formula & symmetry & case & lab value & method & calculated smallest direct gap [eV] \\
\hline
cotunnite (PbCl2) & #62 & ε_biax = +1.2% in the (010) plane & unstrained PbCl2 (orthorhombic, Pnma): band gap 4.86 eV (5 K, from n=1 and n=2 excitons, assumed hydrogenic, exciton series) & HSE06@PBE & 4.958 \\
r-BN & #160 & - & BN (hexagonal (h-BN), P63/mmc): smallest direct gap 6.4 eV (film, 300 K, photocurrent spectroscopy) & HSE06@PBE & 6.119 \\
BaCaSn2O6 & #123 & - & - & HSEsol & 3.625 \\
Sc4In3N7 & C2/m & - & - & hybrid DFT (HSE06) & 2.877 \\
LiScCo4Se8 & #216 & - & - & hybrid DFT (HSE06) & 1.837 \\
B4 ZnO & - & - & band gap 3.35 eV (300 K) & GW (G₀W₀@PBE) & 1.831 \\
Li2BiAsF12 & #2 & - & - & B3LYP & 5.035 \\
Ca2HfSnO6 & Fm-3m & - & - & HSE06@PBE & 5.443 \\
GaAl6P7 & #160 & - & - & hybrid DFT (HSE06) & 3.119 \\
TiO2-II & - & uniaxial [001] strain of -1.5%, laterally clamped & unstrained TiO2 (anatase, I41/amd): smallest direct gap 3.98 eV (experiment quoted from earlier work) & r2SCAN0 & 5.414 \\
beta-Ge3N4 & P63/m & started as P63/m & - & hybrid DFT (HSE06) & 3.368 \\
B2NAs & P-4m2 & -1.5% uniaxial strain along [001] & - & HSEsol & 0.624 \\
SnGeO3 & C2/m & -0.75% biaxial strain in the (001) plane & - & PBE0@PBE & 2.257 \\
Zr3N2O3 & #63 & at a pressure of 6 GPa & - & optB88-vdW & 3.008 \\
PbSnO3 & #99 & - & PbSnO3 (Fd-3m): band gap 2.8 eV (powder, UV-vis diffuse reflectance) & DFT (PBEsol) & 1.903 \\
half-Heusler TiCoAs & - & - & - & DFT (PBE) & 2.004 \\
Ga2PBr & #160 & - & - & HSE06@PBE & 1.962 \\
CuI & - & sheet, +3% uniaxial strain in its plane, at right angles to a shortest lattice vector, other dimensions held & - & GLLB-SC & 4.167 \\
Y2AlBN4 & #8 & - & - & HSE06@PBE & 3.351 \\
Sr2TiSnO6 & #123 & - & - & SCAN & 2.739 \\
TlSbO2 & #99 & ε_biax = -2.25% in the (001) plane & - & HSE06@PBE & 2.882 \\
Zn2SeTe & #160 & - & ZnSe0.5Te0.5 (alloy, F-43m): band gap 2.12 eV & hybrid DFT (HSE06) & 1.567 \\
HfSi5N8 & #82 & in the HfGe5N8 lattice & - & DFT (r2SCAN) & 2.871 \\
GaAlBP3 & #20 & [010], [001] shear strain component = +1.5% & - & PBE0@PBE & 2.745 \\